Calculated properties

[r²SCAN+rVV10] KGdMgTe3 (potassium gadolinium magnesium telluride) (Cmcm, no. 63): volume = 34.3 Å³ per atom
[r2SCAN] Ag2SbAsS4 (Imma, no. 74): volume = 20.1 Å³ per atom
[r2SCAN] FePd9Ag2 intermetallic (P4/mmm, no. 123): volume = 15.1 Å³ per atom
[r2SCAN] NaGa(SO4)2 (C2/m, no. 12): volume = 11.9 Å³ per atom
[r2SCAN] Yb3Ga8 intermetallic (Immm, no. 71): volume = 20.2 Å³ per atom
[r²SCAN+rVV10] ordered KMgAs0.5P0.5 (P4mm, no. 99): volume = 25.4 Å³ per atom
[r2SCAN] La2YAg intermetallic (P4mm, no. 99): volume = 31.2 Å³ per atom
[r2SCAN] half-Heusler ScPdBi: volume = 22.6 Å³ per atom
[r2SCAN] Hf2Ni2InSb (I-42d): volume = 18.7 Å³ per atom
[r²SCAN+rVV10] PdSe2O5 (C2/c, no. 15): volume = 14.3 Å³ per atom [measured: volume = 14.49 Å³/atom (193 K, diffraction)]
[r2SCAN] ordered Ba0.5Ca0.5Pd5 (Pmmm, no. 47): volume = 18.6 Å³ per atom
[r2SCAN] barium aluminum niobate (Ba2AlNbO6) (R-3m, no. 166): volume = 13.4 Å³ per atom
[r2SCAN] Ag5Au4Zn4 intermetallic (I4/m, no. 87): volume = 16.3 Å³ per atom
[r2SCAN] Ho2Al intermetallic (Pnma, no. 62): volume = 25.7 Å³ per atom
[r²SCAN+rVV10] Fr3PaTe4 (francium protactinium telluride) (Cmmm, no. 65): volume = 48.4 Å³ per atom
[r2SCAN] LiBiAs2O7 (C2): volume = 13.3 Å³ per atom